Computed values

Al4PAs2Sb (Pmm2, No. 25), +3% biaxial strain parallel to (001), zero out-of-plane strain by DFT-PBEsol => lowest optical phonon at the zone centre (negative if imaginary) 72.00 cm⁻¹
MgZnO2 (P3m1, No. 156), P3m1-type order, 38% pairs of dissimilar atoms by MACE-MPA-0+D3(BJ) (machine-learned potential) => volume 12.0 Å³/atom
HfSi2O6 (C222, No. 21) by DFT-PBE => density 3.542 g/cm³, mean distance to the nearest neighbour 1.664 Å, lattice constant a 5.211 Å, lattice constant b 9.892 Å, lattice constant c 6.016 Å, mean distance from the Hf site to its 4 nearest neighbours 1.941 Å
TaNb3Sb4 (Pmm2, No. 25) by DFT-PBEsol => formation energy -0.10 eV/atom
Hf4ZrC2N3 (Imm2), +0.5% biaxial strain in the (001) plane by DFT-PBE => volume 12.3 Å³/atom
Ti2N2O (Cmc21) by DFT (r2SCAN) => electron effective mass 0.93 m_e
In2CTe (R-3m, No. 166) by PET-OMAD-S (machine-learned potential) (remark: without LO-TO splitting) => highest zone-center phonon 275 cm-1
InGa3O6 (Cm, No. 8), +2.4% strain applied along the [001] axis by HSE06@PBE => computed smallest direct gap 3.275 eV [measured: In0.5Ga1.5O3 (alloy, monoclinic beta-Ga2O3 type (dominant), C2/m): band gap = 4.55 eV (film)]
Be12Co (I4/mmm, No. 139), (001) biaxial strain, ε = -0.5% by WC => computed band gap 0.00 eV
Hf9Cr4Co (P63/mmc, No. 194) by DFT-PBE => lattice constant a 8.565 Å, lattice constant c 8.008 Å
LaZn2 (Imma, No. 74) by DFT (r2SCAN) => lattice constant a 4.675 Å, lattice constant b 7.627 Å, lattice constant c 7.418 Å, density 6.773 g/cm³, mean distance to the nearest neighbour 2.794 Å, shortest distance from Zn to its first shell of neighbours 2.620 Å [measured: a = 4.677, b = 7.615, c = 7.749 Å (diffraction, on the paper's own axes)]
Rb6Mn2O5 (C2/m) by PBE+U => largest spin moment on one atom 4.420 μB